DFT results

[DFT (LDA)] mawbyite (H2PbFe2As2O10) (remark: doubtful): mean atomic volume = 10.8 A^3/atom; vs lab value: volume 11.50 Å³/atom (diffraction)
[MACE-MPA-0 (machine-learned potential)] Ge3ZrPtS7 (I4mm): mean atomic volume = 23.4 A^3/atom
[DFT-r2SCAN] ordered Cd0.5Hg0.5S (Cm), +1% strain applied along the [100] axis: calculated band gap E_g = 0.63 eV
[SevenNet-0+D3(BJ) (machine-learned potential)] CaPbHf2O6 (P4/mmm) (remark: without LO-TO splitting): top zone-centre optical mode = 843 cm^-1